[MACE-MPA-0 (machine-learned potential)] In2Al5AsSb4P2 [Cm]: mean atomic volume = 27 Å³ per atom
[DFT (PBEsol)] Mo2CrN3 [R-3c]: density = 8.575 g/cm³, mean NN distance = 2.093 angstrom, lattice constant a = 4.832 angstrom, c-axis lattice parameter = 16.43 angstrom
[DFT (PBEsol)] alpha-NiS [P6_3/mmc], -1.2% isotropic strain within the (11-20) plane: mean atomic volume = 13 Å³ per atom [observed: unstrained NiS (P63/mmc): volume 13.60 Å³/atom (diffraction)]
[PBE+D3(BJ)] 1T-TaS2 [P-3m1]: mean atomic volume = 18 Å³ per atom [observed: TaS2 (Fmm2): volume 35.06 Å³/atom (diffraction)]
[RPBE] GaAl5N6 [P3m1]: calculated smallest valence-to-conduction band gap at the same k-point = 3.687 eV
[PET-OMat-S (machine-learned potential)] LiZn4PBi2 [P4/mmm]: lowest zone-center optical phonon frequency (negative if imaginary) = -78.55 cm-1
[PET-OMAD-S (machine-learned potential)] Cu3Zn3P4 [P-43m] (remark: without LO-TO splitting): ω_max(Γ) = 354 cm-1
[rigid-ion Morse (force field)] NiO [F-43m]: mean atomic volume = 12 Å³ per atom [observed: NiO (Fm-3m): volume 9.08 Å³/atom (diffraction)]
[MACE-MPA-0 (machine-learned potential)] β′-MoO3, -1% isotropic strain within the (001) plane (remark: doubtful): mean atomic volume = 14 Å³ per atom [observed: unstrained MoO3 (P21/c): volume 13.34 Å³/atom (diffraction)]
[GFN1-xTB (tight binding)] 4H-SiC [P63mc], started as P63mc: structural energy difference relative to the P3m1 form = -658.2 meV/atom
[Stillinger-Weber (force field)] GaN, +3% biaxial (11-20) strain at constant perpendicular cell length (remark: without LO-TO splitting): ω_max(Γ) = 823 cm-1 [observed: unstrained GaN (P63mc): highest zone-centre phonon 692 cm⁻¹ (300 K, inelastic x-ray scattering)]
[r2SCAN meta-GGA] KNb4O5F [P4/mmm]: lattice constant a = 4.161 angstrom, c-axis lattice parameter = 8.374 angstrom, density = 5.838 g/cm³, mean NN distance = 2.171 angstrom [observed: a = 4.155, c = 8.377 Å (diffraction)]